[HSE06] tetragonal strontium magnesium tungstate [I4/m]: calculated direct band gap = 4.50 eV; vs measured: optical gap 3.6 eV (at room temperature, from the onset of optical absorption)